With rSCAN, we obtain for antifluorite lithium telluride a calculated Eg (direct) of 3.710 eV.
With GW (G0W0@PBE), we obtain for FeSi-type ruthenium monosilicide in P2₁3, No. 198 (pressurized to 4.5 GPa) (remark: doubtful: the step to a band edge, which was taken from another method's bands, may not hold here) a calculated Eg (direct) of 0.437 eV. Experimentally, RuSi (P213) at ambient pressure has a band gap of 0.26 eV (electrical transport).
With PBEsol, we obtain for silver tantalate in Cmcm, No. 63 a calculated Eg (direct) of 1.708 eV.
With HSE06, we obtain for alumina in R3̄, No. 148 (biaxially strained by -4.5% in the (0001) plane) a calculated Eg (direct) of 8.290 eV. In the lab, unstrained Al2O3 (α, R-3c) shows a band gap of 8.8 eV (direct).
With optB88-vdW, we obtain for Sc3In2AlN6 in P3m1 a calculated Eg (direct) of 1.312 eV.
With HSE06@PBE, we obtain for cubic strontium hafnate a calculated Eg (direct) of 5.855 eV. In experiments on SrHfO3 (Pnma), the band gap is 6.1 eV (film, spectroscopic ellipsometry).
Calculations on marshite (copper(I) iodide) (biaxially strained by -2.25% in the (111) plane, cell otherwise fixed) with PBEsol yield a calculated Eg (direct) of 1.305 eV. Measurements on unstrained CuI (F-43m) find a band gap of 2.95 eV.
With PBE, we obtain for BiScO3 in R3m (at 5 GPa) a calculated Eg (direct) of 3.319 eV.